Calculated properties

formula & space group & system & functional & remark & result & lab value \\
\hline
chalcopyrite-type zinc tin antimonide & - & geometry: r2SCAN-rVV10 & r2SCAN+rVV10 with independent particles and HSE06's gap & at long wavelengths & refractive index (RI) 3.93; optical birefringence 0.0486 & - \\
PbVO3Cl & Pnma & - & SCAN & - & formation enthalpy -2.07 eV per atom & - \\
CuAl2-type NiZr2 & - & - & r2SCAN+D4 & - & net magnetic moment μ 0.00 μ_B/atom & - \\
ZnMn2O4 & I41/amd & - & optB88-vdW & - & Mn spin magnetic moment ms 3.09 μ_B & - \\
ScCl3 (scandium chloride) & No. 148 & - & HSE & - & theoretical Eg 5.52 eV & - \\
portlandite (calcium hydroxide) & - & - & revPBE+D3 & - & compression modulus 41 GPa & bulk modulus = 32.2 GPa (single crystal, Brillouin scattering) \\
copper aluminate spinel & - & - & HSEsol & - & Cu spin magnetic moment ms 0.77 μ_B & - \\
rutile MgF2 & P42/mnm & - & r²SCAN & - & cohesive energy 4.99 eV per atom & cohesive energy = 336.82 kcal/mol (single crystal, atomization enthalpy at 298.15 K) \\
SnF4 & I4/mmm & - & HSE06, corrected for spin-orbit coupling & - & theoretical Eg 5.75 eV & - \\
jamesonite (FePb4S14Sb6) & - & - & PBE+D3 & D3 may have made this false & cell parameter a 3.967 angstrom; b-axis length 18.893 angstrom; lattice parameter c 15.597 angstrom; β 92.14 degrees & - \\
Ba2TiO4 & P21/c & - & HSE06+D3 & - & formation enthalpy -3.21 eV per atom & formation enthalpy = -2233.4 kJ/mol (monoclinic, 298 K) \\
calcite calcium carbonate & - & - & BLYP & - & cell parameter a 5.076 angstrom; lattice parameter c 17.415 angstrom & a = 4.99, c = 17.1 Å (calcite) \\
lithiophilite (lithium manganese phosphate) & - & - & r2SCAN+D3 & D3 may have made this false & theoretical Eg 3.55 eV & - \\
Ge3V5 & No. 140 & - & BLYP & - & formation enthalpy -0.20 eV per atom & formation enthalpy = -331.8 kJ/mol (tetragonal, 298 K) \\
orthorhombic perovskite barium zirconium sulfide & - & - & HSE & - & clamped-ion dielectric permittivity ε(∞) 7.55 & - \\
LiAlSi2O6 & C2/c & - & BEEF-vdW & - & isotropic shear modulus 73.7 GPa; E_iso 186 GPa; isotropic Poisson's ratio 0.261; elastic tensor component C11 201 GPa; elastic tensor component C12 78.2 GPa; elastic tensor component C13 99.5 GPa & shear modulus = 72 GPa (spodumene, single crystal, 298 K, isotropic average), Poisson's ratio = 0.26 (spodumene, isotropic Voigt-Reuss-Hill average from single-crystal elastic constants); LiAlSi2O6 (keatite type, P41212): Young's modulus = 118 GPa (ceramic) \\
Lu2O3 & Ia-3 & - & rVV10 & - & cell parameter a 10.492 angstrom & a = 10.391 Å \\
perovskite gadolinium manganite & - & - & revPBE & - & net magnetic moment μ 0.60 μ_B/atom & - \\
zircon-type yttrium chromate(V) & - & - & r2SCAN+rVV10 & - & volume 13.1 Å³ per atom & volume = 13.17 Å³/atom (diffraction) \\
defect chalcopyrite mercury gallium selenide & No. 82 & - & PBE0 & - & volume 26.2 Å³ per atom & - \\
AgCs2S4V & No. 70 & - & r2SCAN-L & - & cell parameter a 5.874 angstrom; b-axis length 14.057 angstrom; lattice parameter c 24.293 angstrom & a = 5.846, b = 13.943, c = 24.241 Å (diffraction, on the paper's own axes) \\
fluorite-type terbium dioxide & - & 4f electrons not frozen in the core & B3LYP & - & theoretical Eg 2.45 eV & band gap = 2.0 eV (fluorite, powder, diffuse reflectance) \\
O11Pb2Se2V2 & No. 2 & - & PBE+D3 & - & theoretical minimum vertical gap between the valence and conduction bands 2.46 eV & - \\
double perovskite Ba2CoO6W & - & - & HSE06+D3 & - & theoretical minimum vertical gap between the valence and conduction bands 3.56 eV & - \\